First-principles data

BaCaOsO6 (P312, trigonal), Os-189 Moessbauer spectrometry by r²SCAN => Os quadrupole coupling constant -0.96 mm/s, electric field gradient Vzz at Os -1.35 ×10²¹ V/m², quadrupole asymmetry parameter for osmium 0.00
NaBa3Ir2O9 (P63/mmc, hexagonal) by r²SCAN => molecular-field ordering temperature 166 K, TCW 43 K
Cs2HgGaI3 (Immm, orthorhombic) by r2SCAN+rVV10 => electric field gradient Vzz at Hg -76.8 ×10²¹ V/m², quadrupole asymmetry parameter for mercury 0.01
Ca4RhAu (P4/mmm) by r²SCAN => electric field gradient Vzz at Au -1.96 ×10²¹ V/m², quadrupole asymmetry parameter for gold 0.00, absolute value of the nuclear quadrupole coupling constant of gold 26.0 MHz, max. NQR freq. (Au) 13.0 MHz
post-perovskite CaIrO3 by r²SCAN => electric field gradient Vzz at Ir -6.00 ×10²¹ V/m², quadrupole asymmetry parameter for iridium 0.75
BiSnBS4 (P21, monoclinic) by HSE06 + SOC => Seebeck coefficient S of the undoped material at 900 K along the axis of second-highest conductivity -454 μV/K
SrNiIrAl5 (Imm2, orthorhombic) by r²SCAN => electric field gradient Vzz at Ir -4.26 ×10²¹ V/m², quadrupole asymmetry parameter for iridium 0.35, absolute value of the nuclear quadrupole coupling constant of iridium 84.0 MHz, max. NQR freq. (Ir) 42.9 MHz
P-62m TaN(11-20) on P4/mmm MnGa(101) by r2SCAN+rVV10 => contact potential difference (CPD) 0.43 eV
Sr2Ir2Ga2B (C2/m, monoclinic), Ir-193 Moessbauer spectrometry by r²SCAN => Ir quadrupole splitting 1.44 mm/s, electric field gradient Vzz at Ir 9.10 ×10²¹ V/m², quadrupole asymmetry parameter for iridium 0.38
Ca2Pd5Au2In (P4/mbm, tetragonal) by r²SCAN => electric field gradient Vzz at Au -30.8 ×10²¹ V/m², quadrupole asymmetry parameter for gold 0.46
SrMg2N2 (P-3m1, trigonal), O incorporated on the N sublattice, in the growth environment that most promotes this defect by r2SCAN with HSE06 band edges => defect formation enthalpy with the Fermi energy at midgap 0.54 eV
GeSi2O6 (C2/c, monoclinic), T = 600 K by r²SCAN => cutoff frequency for 50% of the phonon heat transport in 100 nm grains 115 cm^-1, cutoff frequency for 90% of the phonon heat transport in 100 nm grains 415 cm^-1
PtSb2 (Pnnm, orthorhombic) by r²SCAN => electric field gradient Vzz at Pt -3.57 ×10²¹ V/m², quadrupole asymmetry parameter for platinum 0.75
Sr3Au2In (P4/mmm), 197Au Mössbauer spectrum by r²SCAN => Au quadrupole splitting -0.17 mm/s, electric field gradient Vzz at Au -1.59 ×10²¹ V/m², quadrupole asymmetry parameter for gold 0.00
AgMoO2(PO4) (P21/c, monoclinic), Cd incorporated on the Ag sublattice, crystallographic site 4e at (0.37, 0.7, 0.86), synthesis conditions most favoring the defect by r2SCAN with HSE06 band edges (remark: further charges may be stable) => defect formation energy at the valence band maximum (q = 0) 0.75 eV
GeO2 (Ama2, orthorhombic), T = 600 K by r²SCAN => percent 4-phonon contribution to τ⁻¹ of heat-carrying phonons 17, Wigner coherence term as a percentage of total κL 11
RbYAuTe3 (Cmcm, orthorhombic), Au-197 Moessbauer spectrometry by r2SCAN+rVV10 => Au quadrupole splitting -0.99 mm/s, electric field gradient Vzz at Au -8.44 ×10²¹ V/m², quadrupole asymmetry parameter for gold 0.79
Bi3AuO6 (Cmc21) by r²SCAN => electric field gradient Vzz at Au 19.2 ×10²¹ V/m², quadrupole asymmetry parameter for gold 0.28, absolute value of the nuclear quadrupole coupling constant of gold 254 MHz, max. NQR freq. (Au) 129 MHz
titanium nitride (001) on dinickel silicide (210) by r2SCAN+rVV10 => contact angle (CA) 73 deg
ZrPd14Au (P4/mmm, tetragonal) by r²SCAN => electric field gradient Vzz at Au 2.53 ×10²¹ V/m², quadrupole asymmetry parameter for gold 0.00, absolute value of the nuclear quadrupole coupling constant of gold 33.5 MHz, max. NQR freq. (Au) 16.8 MHz
TlAuS2 (P4/mbm, tetragonal), Au-197 Moessbauer spectrometry by r2SCAN+rVV10 => Au quadrupole splitting 2.56 mm/s, electric field gradient Vzz at Au 23.6 ×10²¹ V/m², quadrupole asymmetry parameter for gold 0.39
Cu6SnWS8 (F-43m, cubic), neutral Sn vacancy, Sn-rich chemical potentials by r²SCAN (remark: ends as Cu on Sn's site beside a vacancy of Cu) => change in total magnetization 0.0 Bohr magnetons
RbZnBe3F9 (P-6c2), at 300 K by r²SCAN => κph ∥ a 1.1 W/(m K), b-direction phonon thermal conductivity kph 1.1 W/(m K), lattice thermal conductivity κl in the c direction 1.8 W/(m K)
cubic Ag2MoO4, at the r2SCAN geometry by G0W0@r2SCAN => computed energy gap 3.92 eV [expt.: optical gap 3.38 eV (the highest of five samples, the lowest being 3.30 eV, at an unstated temperature, by diffuse reflectance, on a powder)]
Ca3IrSn3 (C2/m, monoclinic), Ir-193 Moessbauer spectrometry by r²SCAN => Ir quadrupole splitting 2.47 mm/s, electric field gradient Vzz at Ir 15.3 ×10²¹ V/m², quadrupole asymmetry parameter for iridium 0.54
Sr2MgGe2O7 (P-421m, tetragonal), hole-type charge carriers by HSE06 + SOC (remark: The holes are so heavy that they may hop rather than move in bands, which the calculation assumes) => peak thermoelectric power factor per relaxation time at room temperature 16 ×10¹⁰ W/(m K² s), peak thermoelectric power factor per relaxation time at 600 K 16 ×10¹⁰ W/(m K² s), peak thermoelectric power factor per relaxation time at 900 K 15 ×10¹⁰ W/(m K² s)
pseudowollastonite-type BaGeO3, Co incorporated on the Ge sublattice, 8f site at (0.12, 0.46, 0.25) by r2SCAN with HSE06 band edges => zero-phonon line for hole capture in charge state -1 2.73 eV, relaxation energy E_rel (hole capture, initial charge -1) 0.96 eV, mean phonon energy of the q → q + 1 hole-capture transition with q = -1 58 meV, S (Huang–Rhys, lower bound) for h⁺ capture at q = -1 16.4, classical hole capture barrier (q = -1) 0.81 eV, PL peak position for radiative hole capture by the -1 charge state 1.77 eV
Mg3Se2S (Cc, monoclinic) by r2SCAN+rVV10 => rms displacement u_rms of Mg along [100] at T = 298 K 0.119 Å, Mg rms displacement from equilibrium along b, ⟨u_b²⟩^(1/2), at 298 K 0.118 Å, r.m.s. amplitude of thermal vibration of Mg along the c-axis at T = 298 K 0.119 Å, rms displacement u_rms of Se along [100] at T = 298 K 0.112 Å, Se rms displacement from equilibrium along b, ⟨u_b²⟩^(1/2), at 298 K 0.111 Å, r.m.s. amplitude of thermal vibration of Se along the c-axis at T = 298 K 0.113 Å
Ba3IrO6 (C2/m, monoclinic) by r2SCAN + SOC => magnetocrystalline anisotropy coefficient 1.17 MJ/m³, magnetic anisotropy energy (MAE) 1.2 meV per magnetic atom
LaTe3 (Cmcm) by HSE06 + SOC => intrinsic thermopower at room temperature 0 μV/K, intrinsic thermopower at 600 K 0 μV/K, intrinsic thermopower at 900 K -1 μV/K
amorphous silica/RuV interface by r²SCAN (remark: a learned potential made the glass) => work of separation W_sep without relaxation 1.418 J/m^2
MgCN2 (R-3m, rhombohedral), T = 300 K by r²SCAN => κph ∥ a 29 W/(m K), b-direction phonon thermal conductivity kph 29 W/(m K), lattice thermal conductivity κl in the c direction 30 W/(m K)